| formula | symmetry | system | method | remark | result | experiment |
|---|---|---|---|---|---|---|
| SnZnSeTe | P2<sub>1</sub>/m, #11 | - | PET-MAD-S 1.6 (machine-learned potential) | doubtful: it includes the strain energy of another functional's geometry | E<sub>form</sub> -0.44 eV/atom | - |
| Eu<sub>2</sub>Pd<sub>2</sub>Al | Fdd2, #43 | - | PET-OMat-S (machine-learned potential) | without LO-TO splitting | top zone-centre optical mode 302 1/cm | - |
| N | R-3c, #167 | +2.4% shear strain between [1-100] and [11-20] | evGW0@r2SCAN | - | theoretical direct band gap 14.29 eV | N2 (Pa-3): optical gap 8.5 eV (film, 6 K, VUV absorption) |
| Mg<sub>3</sub>ZnHg<sub>2</sub>S<sub>4</sub>Se<sub>2</sub> | P1, #1 | - | r2SCAN-L | - | orientationally averaged effective hole mass (harmonic average) 0.522 m_0 | - |
| brunogeierite (GeFe<sub>2</sub>O<sub>4</sub>) | - | -3% biaxial strain in the (111) plane | PBEsol | - | magnetization M 1.14 μB/atom | - |
| InTlH<sub>6</sub> | Fm-3m, #225 | - | SevenNet-0 (machine-learned potential) | - | E<sub>form</sub> 0.36 eV/atom | - |
| MgLu<sub>3</sub>Rh<sub>3</sub>Cu<sub>2</sub> | Amm2, #38 | +1.6% biaxial strain in the (001) plane | PET-OMat-S (machine-learned potential) | - | E<sub>strained</sub> − E<sub>unstrained</sub> 3.930 meV per atom; mean in-plane normal stress in the tension-positive convention 2.136 GPa | - |
| HfMo<sub>6</sub>P<sub>4</sub> | P-6m2, #187 | at 1.5 GPa | r2SCAN | - | volume change -0.622 % | - |
| Sr<sub>2</sub>HfSe<sub>4</sub> | P2<sub>1</sub>/m, #11 | - | vdW-DF3-opt2 | - | theoretical direct band gap 2.092 eV | - |
| Cu2AuGaSe4 | I-42m | - | r2SCAN | - | lattice constant a 5.669 Å; length of lattice vector c 11.06 Å; ρ 6.631 g/cc; mean nearest-neighbour (NN) spacing 2.411 Å; shortest Au nearest-neighbour distance 2.553 Å; longest center-to-vertex distance in the Au coordination polyhedron 2.553 Å | - |
| Mn2Co5Si | Pbam | - | r2SCAN | doubtful: the cells may differ in a second way, such as a distortion that only some of them made, so their differences needn't come from the stated change | ρ 7.952 g/cc; mean nearest-neighbour (NN) spacing 2.419 Å; lattice constant a 4.839 Å; b 9.545 Å; length of lattice vector c 3.912 Å; mean distance d<sub>avg</sub> of the 12 nearest atoms from the Co site 2.552 Å | - |
| Co<sub>2</sub>AgNi | P4/mmm, #123 | - | LDA | - | density of states N(E) averaged over approximately E<sub>F</sub> ± 0.2 eV 1.468 states/eV per atom; spin polarization P close to the Fermi level -78.90 %; maximum local spin moment 1.639 μB | - |